Calculated properties

rhombohedral Zr2InN (space group No. 166) by DFT-r2SCAN -> energy of formation -1.19 eV per atom
orthorhombic ScVO2Br2 (space group No. 25) by rVV10 -> net moment 0.33 μB per atom
hexagonal CaNi3Al2 (space group No. 191) by PET-OMat-S (machine-learned potential) -> energy of formation -0.49 eV per atom
TiSi (space group P4/mmm) by DFT-PBEsol (remark: doubtful: the cell is unstable against strain in DFT) -> elastic constant C11 274.8 GPa, elastic constant C12 46.15 GPa, elastic constant C13 107.5 GPa, elastic constant C33 271.8 GPa, elastic constant C44 92.59 GPa
tetragonal LuCo2Ge2 (space group No. 139), +1.5% uniaxial strain parallel to [001] by DFT-r2SCAN -> volume 15.1 Å³ per atom
c-BAs, -3% uniaxial strain parallel to [001] by DFT-HSE06 -> volume 13.3 Å³ per atom [measured: unstrained BAs (F-43m): volume 13.63 Å³/atom (diffraction)]
orthorhombic ordered Zn0.25Hg0.75Te (space group No. 38) by DFT-HSE06 -> calculated band gap 0.46 eV
Au3Ag3Al2 (space group P-62m) by DFT-PBEsol -> resistivity at 300 K 10.5 μΩ cm
rhombohedral Au2CuSb2Sn (space group No. 160) by PET-MAD-S 1.6 (machine-learned potential) -> energy of formation 0.06 eV per atom
trigonal BaTa2F6 (space group No. 162) by DFT-r2SCAN -> volume 14.9 Å³ per atom
rhombohedral RbAlC2O6 (space group No. 148) by DFT-PBEsol -> energy of formation -2.01 eV per atom
YVCu2Te4 (space group P2/m) by DFT-HSE06 -> largest spin moment on one atom 2.163 μB
rhombohedral Ga7N2P5 (space group No. 160) by GFN1-xTB (tight binding) -> volume 19.9 Å³ per atom
orthorhombic BeHgZnSe3 (space group No. 44) by PET-OMat-S (machine-learned potential) -> volume 23.5 Å³ per atom
rhombohedral Zr2GaC (space group No. 166) by DFT (LDA) -> energy of formation -0.81 eV per atom
orthorhombic TiAlSi (space group No. 63) by DFT-PBEsol -> energy of formation -0.56 eV per atom